Computed values

cadmium tetrabromoaluminate (CdAl2Br8) [#7] | r2SCAN+rVV10 | volume per atom: 31.0 Å³/atom
CsLiBa2La4NF15 [Cmmm] | r2SCAN+rVV10 | incompressibility: 80 GPa
ordered LiGa0.5Al0.5Te2 [#82] | HSE06+D3 | net magnetization: 0.00 μ_B/atom
ordered Cu2Te2.5S0.5 [#59], (021) face | r²SCAN | workfunction: 4.89 eV
Rb2PdS [#63] | HSE06 | calculated direct gap E_g^dir: 1.20 eV
SrLaAlVO6 [I-4] | r2SCAN+U | theoretical density: 5.94 g/cc
AcGaO3 [#167] | r²SCAN | heat of formation: -2.96 eV atom⁻¹
MgCd2Te3 [#9] | r2SCAN+rVV10 | calculated energy band gap: 1.79 eV
sodium disilicate (Na2Si2O5) [#14] | HSE06 | calculated energy band gap: 6.34 eV
MgF2 [I41/amd] | r2SCAN+rVV10 | heat of formation: -3.82 eV atom⁻¹ [experiment: MgF2 (P42/mnm): formation enthalpy = -263.5 kcal/mol (single crystal, 298 K)]
beta-nickel monoaluminide, (211) face, non-spin-polarized | r²SCAN | workfunction: 4.68 eV [experiment: NiAl (CsCl structure (B2), Pm-3m): work function = 4.81 eV ((110) face, photoemission low-energy cutoff)]
Ti2TaO2N [Amm2], (001) surface | PBEsol | surface energy: 2.14 J/m²
vanadium dioxyfluoride (VO2F) [#14] | r2SCAN+U+rVV10 | volume per atom: 12.3 Å³/atom
Li7Ba6Cu3MgGe4Si2S24 [#3] | r²SCAN | heat of formation: -1.35 eV atom⁻¹
CrTe3O12 [#4], (001) face | r2SCAN+rVV10 | ionisation energy I at the semilocal level: 9.21 eV | χ (semilocal DFT): 7.38 eV
Mg4TeSe3 [Pmn21] | the study of doping limits (r2SCAN+rVV10, against HSE06's band edges) | VBM-referenced Fermi energy at the hole-doping limit: -0.11 eV | E_CBM − E_pin for n-type doping: -0.51 eV | larger of the doping-limit offsets E_C − E_lim(n) and E_lim(p) − E_V: -0.11 eV
Zn12Sn5Si7N24 [#1], Al_Si defect | the study of a defect (r2SCAN, against HSE06's band edges, with one trapped carrier's self-interaction removed) | defect formation energy E_f (E_F at midgap, most favorable chemical potentials): 0.18 eV
PdZr2AsTe2 [#166] | r²SCAN | G: 37 GPa | modulus of elasticity in tension: 98 GPa
Zr8ZnAl5 [#65] | r²SCAN | net magnetization: 0.00 μ_B/atom
Fe2Pt3Al [Pmmm] | r²SCAN | theoretical density: 14.27 g/cc | energy relative to competing phases: 20 meV atom⁻¹ | E_coh: 5.57 eV atom⁻¹ | density of states at the Fermi level: 0.38 per eV per atom
V2Mo2C3 [#12] | r²SCAN | heat of formation: -0.35 eV atom⁻¹
Si3As4 [#215] | HSE06 | calculated direct gap E_g^dir: 1.01 eV | calculated E_g^SOC: 0.90 eV | theoretical density: 4.24 g/cc | energy relative to competing phases: 80 meV atom⁻¹
W2Te2SeS [P-1] | r2SCAN+rVV10 | volume per atom: 22.8 Å³/atom
HfSiSe [P4/nmm] | r²SCAN | net magnetization: 0.00 μ_B/atom